First-principles data

Q: What does RPBE give for MnSiO3 clinopyroxene?
A: The average volume per atom is 15 A^3/atom.
Measurements on it find a volume of 11.39 Å³/atom (diffraction).

Q: What does r2SCAN+D4 give for Ag1 Bi1 P2 Se6 (space group R-3)?
A: The formation enthalpy is -0.2 eV atom⁻¹.

Q: What does r2SCAN give for the Hf-Sn compound Hf5Sn3 (space group P6_3/mcm)?
A: The average volume per atom is 22 A^3/atom.
In experiments on it, the volume is 22.19 Å³/atom (diffraction).

Task: estimate the r2SCAN0 result for VMoO5 (vanadium molybdenum oxide) (space group P4/n).
Answer: average volume per atom 13 A^3/atom
When it is measured, the volume is 13.30 Å³/atom (diffraction).

Q: What does B3LYP give for C15 HfCo2 (space group Fd-3m)?
A: The average volume per atom is 15 A^3/atom.
In experiments on it, the volume is 13.68 Å³/atom (diffraction).

Task: estimate the vdW-DF-cx result for cubic Zr3N4.
Answer: calculated band gap Eg 0.8 eV
When it is measured, the band gap is 1.6 eV (cubic (c-Zr3N4)).

Q: What does HSE06 give for La2Ti2O7 (lanthanum titanium oxide) (space group P2_1)?
A: The calculated band gap Eg is 4.6 eV.
In the lab, it shows a band gap of 3.8 eV (monoclinic perovskite).

Task: estimate the revPBE+D3 result for vacancy-ordered double perovskite Cs2SnBr6.
Answer: a 10.985 Å
In the lab, it shows a = 10.79 Å (J1_1 (K2PtCl6 type), diffraction).

Q: What does r2SCAN+D4 give for the Mn-Pd compound MnPd (space group Pm-3m)?
A: The formation enthalpy is -0.5 eV atom⁻¹.

Task: estimate the r2SCAN0 result for Ba1 O7 P2 Zn1 (space group P-1).
Answer: average volume per atom 13 A^3/atom
Experimentally, it has a volume of 13.01 Å³/atom (diffraction).

Task: estimate the HSE06+D3 result for SrCu2O2 (strontium copper oxide) (space group I4_1/amd).
Answer: average volume per atom 14 A^3/atom

Q: What does OFR2 give for spinel FeCr2S4 (space group Fd-3m)?
A: The speed of sound for longitudinal waves is 5.97 km s⁻¹, the transverse sound velocity is 3.16 km s⁻¹ and the Debye temperature (ΘD) is 408 K.
In the lab, FeCr2S4 (Fd-3m) shows a Debye temperature of 250 K (cubic spinel, Moessbauer Debye temperature, Moessbauer spectroscopy).

Q: What does r2SCAN+D3 give for B1 KCl?
A: The TO(Γ) frequency is 154 cm^-1.
Experiment gives it a zone-centre TO phonon of 143 cm⁻¹ (table mostly at 300 K).

Task: estimate the r2SCAN+rVV10 with independent particles and HSE06's gap, at long wavelengths result for γ-CuI (space group F-43m) (r2SCAN+rVV10 optimized structure).
Answer: refr. index 2.31 and optical birefringence 0.000
As measured, it has a refractive index of 2.346 (cubic, at 589 nm).

Task: estimate the DD-r2SCANH with spin-orbit coupling result for In2 O16 Rb2 Te6 (space group P-1) (structure relaxed at the r²SCAN level).
Answer: calculated band gap Eg 5.5 eV

Task: estimate the LDA, Reuss's bound, as under hydrostatic pressure result for FeO (space group Fm-3m).
Answer: B0 206 GPa
Experiment gives FeO (Fm-3m) a bulk modulus of 153 GPa (NaCl type).

Task: estimate the HSEsol result for CoTiO3 (cobalt titanium oxide) (space group R-3) (remark: in its own antiferromagnetic order).
Answer: total magnetic moment per atom 0.0 μB per atom

Q: What does BLYP give for calcite-type VBO3?
A: The total magnetic moment per atom is 0.4 μB per atom.
In the lab, it shows a saturation moment per atom of 0.362 μB (single crystal, static magnetisation).

Task: estimate the r2SCAN0 result for LiV3O8 (lithium vanadium oxide) (space group P2_1/m).
Answer: calculated band gap Eg 4.1 eV

Q: What does evGW0 give for Cl1 Na3 O4 W1 (space group P4/nmm) (structure relaxed at the r²SCAN level)?
A: The calculated band gap Eg is 8.1 eV.

Task: estimate the PBE0 result for YbAgGe (ytterbium silver germanide) (space group P-62m).
Answer: local spin moment on Yb 0.00 μB
In the lab, it shows an ordered moment of 1.62 μB (for Yb, neutron diffraction).

Q: What does OFR2 give for orthorhombic Ca2Ge?
A: The formation enthalpy is -0.7 eV atom⁻¹.

Task: estimate the BLYP result for scheelite-type PbWO4 (space group I41/a) (remark: of the electrons alone, at long wavelengths).
Answer: refr. index 2.13 and optical birefringence 0.0629
Experimentally, it has a refractive index of 2.2 (stolzite, at 589 nm, natural mineral) and a size of the birefringence of 0.08 (stolzite, at 589 nm).

Q: What does LDA give for spinel Er2CdS4?
A: The a is 10.937 Å.
When Er2CdS4 (Fd-3m) is measured, a = 11.135 Å (spinel).

Q: What does rVV10 give for perovskite NaMgF3 (space group Pnma)?
A: The a is 5.533 Å, the b-axis lattice constant is 7.700 Å and the unit cell dimension c is 5.372 Å.
Experiment gives NaMgF3 (Pnma) a = 5.481, b = 7.641, c = 5.335 Å (125 K, diffraction, on the paper's own axes).

Task: estimate the r2SCANh result for Tl4Ta2S11 (thallium tantalum sulfide) (space group P-1).
Answer: calculated band gap Eg 2.3 eV

Task: estimate the LAK result for PbFe12O19 (lead iron oxide) (space group P6_3/mmc).
Answer: total magnetic moment per atom 0.6 μB per atom
In the lab, PbFe12O19 (P63/mmc) shows a saturation moment per atom of 0.581 μB (M-type hexagonal ferrite (magnetoplumbite), 0 K).

Task: estimate the r2SCAN+rVV10 with independent particles and r2SCAN+rVV10's gap result for InBr (indium bromide) (space group Cmcm) (r2SCAN+rVV10 optimized structure).
Answer: ion-clamped dielectric constant 7.80
As measured, it has an electronic permittivity of 6.5.

Q: What does PBE0 give for CsHoZnTe3 (cesium holmium zinc telluride) (space group Cmcm)?
A: The formation enthalpy is -1.3 eV atom⁻¹.

Task: estimate the r2SCAN+D3 result for Cs2AgInCl6 double perovskite (space group Fm-3m).
Answer: formation enthalpy -1.7 eV atom⁻¹

Task: estimate the PBEsol result for CeRu4Sb12 (cerium ruthenium antimonide) (space group Im-3).
Answer: elastic stiffness coefficient c33 219 GPa, elastic stiffness coefficient c44 48.9 GPa and elastic stiffness coefficient c66 48.9 GPa

Q: What does vdW-DF3-opt2 give for B3 BeTe?
A: The calculated band gap Eg is 1.9 eV.
Measurements on it find a band gap of 2.8 eV (zinc blende, 300 K, indirect, optical reflection).